Simulation summary

Formula	Symmetry	Case	Method	Result	measured
VNbCN	Pmm2	-	PBEsol	lowest zone-center optical phonon frequency (negative if imaginary) 219.8 1/cm	-
4H-gold	P6₃/mmc	-	vdW-DF	mean atomic volume 19 Å3/atom	Au (Fm-3m): volume = 16.88 Å³/atom (293 K, diffraction)
NaZnAs	P4/nmm	-	PBEsol	density 4.529 g/cm3; mean nearest-neighbor separation 2.727 angstrom; a-axis lattice constant 4.120 angstrom; lattice parameter c 7.054 angstrom; average distance from the As site to its 4 nearest neighbors 2.569 angstrom	a = 4.176, c = 7.088 Å (C38)
hexagonal LiO	P63/mmc	-	GW (G₀W₀@PBE)	calculated E_gap 5.3 eV	optical gap = 3.0 eV (powder, 295 K, UV/Vis diffuse reflectance)
MgPb2S2Se	I4/mmm	-	r2SCAN	a-axis lattice constant 4.136 angstrom; lattice parameter c 17.47 angstrom; density 6.467 g/cm3; mean nearest-neighbor separation 2.711 angstrom	-
delafossite AgRhO2	R-3m	-	MACE-MPA-0 (machine-learned potential)	lowest zone-center optical phonon frequency (negative if imaginary) 86.10 1/cm	-
antifluorite sodium selenide	Fm-3m	+2% biaxial strain in the (110) plane, other dimensions held	LDA	E_strained − E_unstrained 4.114 meV per atom; mean in-plane stress σ_∥ (positive = tensile) 1.253 GPa	-
rocksalt hafnium mononitride	-	at 1.5 GPa	PBE	N(E) within ~0.2 eV of E_F 0.310 states/eV per atom; average Fermi velocity 10.69 10⁵ m/s; Drude plasma energy ħω_p averaged over directions 9.188 eV; bulk resistivity × MFP, directional mean 6.588 10⁻¹⁶ Ω m²	HfN (Fm-3m): plasma energy = 8.09 eV (film, 295 K, Drude-Lorentz fit to published optical spectra)
rhombohedral BaTiO3	R3m	+1.5% biaxial strain in the (0001) plane	PBEsol	lowest zone-center optical phonon frequency (negative if imaginary) 152.2 1/cm	-
orthorhombic SiS2	Ibam	+1.2% uniaxial strain along [100]	PBEsol+D3	calculated minimum direct band gap 2.760 eV	-
HfSiC₂	P-4m2	-	PW91	shear modulus (VRH average) 44.47 GPa; VRH Young's modulus 122.5 GPa; elastic stiffness constant C11 310.2 GPa; elastic stiffness constant C12 58.91 GPa; elastic stiffness constant C13 122.5 GPa; elastic stiffness constant C33 275.4 GPa	-
TiHfCP	P4/mmm	-	PBE	N(E) within ~0.2 eV of E_F 0.382 states/eV per atom; average Fermi velocity 5.788 10⁵ m/s	-